Calculated properties

GGA-PBEsol gives the Pt-Ni-Ag-Cu compound Pt₂NiAg₂Cu₇ [Pmmm] (at 12 GPa) a longest distance from Ag to its first shell of neighbours of 2.690 Å and a change in volume of -5.614 %. r2SCAN+D3(BJ) gives AgNO₂ [Imm2] (+1.2% uniaxial strain along [100]) a lowest optical phonon at the zone centre (negative if imaginary) of 40.04 cm⁻¹. spline MEAM (force field) gives Mo [P6₃/mmc] a volume of 15.3 Å³ per atom. Experiment gives Mo (Im-3m) a volume of 15.58 Å³/atom (diffraction). rev-vdW-DF2 gives delta′-NbN [P63/mmc] a density of states within about 0.2 eV of the Fermi level of 0.314 states/eV per atom, a shear modulus (Hill average) of 185.7 GPa, a Young's modulus (Hill average) of 464.9 GPa, an energy relative to the I41md structure of 122.8 meV/atom, a Poisson's ratio (Hill average) of 0.252 and a longitudinal speed of sound in a polycrystal of 8.319 km/s. In the lab, NbN (hexagonal epsilon-NbN, P63/mmc) shows a Poisson's ratio of 0.272 (ceramic, 300 K, ultrasonic interferometry) and a longitudinal speed of sound of 8.77 km/s (ceramic, 300 K, ultrasonic interferometry). In the lab, NbN (hexagonal) shows a Young's modulus of 480 GPa. In the lab, NbN (phase not stated) shows a shear modulus of 156 GPa (isotropic average).